First-principles data

| Formula | Symmetry | Functional | Remark | C33 [GPa] | C44 [GPa] | C66 [GPa] | expt. |
|---|---|---|---|---|---|---|---|
| wolframite indium tantalate | P2/c | PBE0 | - | 321 | 82.0 | 74.7 | - |
| cubic barium zirconate | - | r2SCANh | - | 327 | 93.8 | 93.8 | - |
| orthorhombic antimony trisulfide | - | r2SCAN meta-GGA | - | 32.3 | 26.4 | 6.3 | - |
| Ti₂InC MAX phase | - | DFT (PBEsol) | - | 263 | 93.3 | 116 | - |
| monoclinic sodium nickel oxide | - | PBE0 | - | 223 | 68.6 | 95.4 | - |
| rock salt strontium oxide | - | r2SCANh | - | 187 | 56.4 | 56.4 | C44 = 59 GPa (cubic, single crystal, 300 K) |
| face-centered cubic aluminum | - | r2SCAN+D3 | - | 153 | 52.4 | 52.4 | C44 = 28.34 GPa (single crystal, 300 K) |
| HgIn2Te4 | I-42m | r2SCAN+rVV10 | - | 40.7 | 19.4 | 26.0 | C33 = 44.7 GPa (defect stannite, single crystal, 77 K, ultrasonic), C44 = 21.4 GPa (defect stannite, single crystal, ultrasonic pulse superposition), C66 = 24.1 GPa (defect stannite, single crystal, ultrasonic pulse superposition) |
| CsCl-type YMg | - | r2SCAN+rVV10 | - | 59.9 | 44.5 | 44.5 | C44 = 39 GPa |
| cubic strontium nitrate (Sr(NO₃)₂) | Pa-3 | PBE0 | - | 41.2 | 15.1 | 15.1 | C44 = 15.9 GPa (293 K, ultrasonic) |
| cubic Bi1 La1 Pd1 | F-43m | vdW-DF3-opt2 | - | 132 | 28.8 | 28.8 | - |
| α-gallium arsenate | - | BEEF-vdW | - | 89.6 | 30.7 | 19.2 | C33 = 103.5 GPa (single crystal, Brillouin spectroscopy), C44 = 30.7 GPa (single crystal, Brillouin spectroscopy), C66 = 19.12 GPa (single crystal, Brillouin spectroscopy) |
| Fe7C3 | Pnma | optB88-vdW | - | 412 | 107 | 55.1 | - |
| wulfenite (lead molybdate) | - | PBE+D3 | D3 may have made this false | 86.0 | 26.1 | 36.1 | C33 = 95.2 GPa (experiment of Gabrielyan 1975), C44 = 26.7 GPa (experiment of Coquin 1971), C66 = 33.7 GPa (wulfenite, 298 K) |
| B1 cerium monosulfide | - | vdW-DF3-opt2 | - | 259 | 29.2 | 29.2 | - |
| cubic perovskite barium titanate | - | vdW-DF2 | - | 256 | 116 | 116 | C44 = 119 GPa (cubic) |
| hcp lutetium | - | AM05 | - | 101 | 33.6 | 34.5 | C33 = 82.47 GPa (hcp, single crystal, 147.4 K), C44 = 26.79 GPa (hcp, single crystal, 300 K), C66 = 27.1 GPa (hcp, single crystal, 300.1 K) |
| vanadium aluminum carbide MAX phase | P6₃/mmc | PBE0 | - | 352 | 165 | 152 | - |
| tetragonal terbium tetraboride (TbB₄) | P4/mbm | r2SCAN meta-GGA | - | 458 | 118 | 142 | - |
| andradite (Ca₃Fe₂Si₃O₁₂) | - | RPBE | - | 219 | 67.4 | 67.4 | C44 = 85 GPa (andradite, garnet, single crystal, 298 K, 96 mol% andradite) |
| rock salt tin telluride | - | r2SCAN meta-GGA | - | 127 | 18.7 | 18.7 | C44 = 9.69 GPa (298 K) |
| NaCl-type ytterbium monoselenide | - | HSE06 hybrid DFT | - | 119 | 28.6 | 28.6 | - |
| trigonal cobalt(II) bromide (CoBr₂) | P-3m1 | HSEsol | - | 6.4 | 1.9 | 23.3 | - |
| CdSiP2 | I-42d | r2SCAN+rVV10 | - | 111 | 57.6 | 53.9 | - |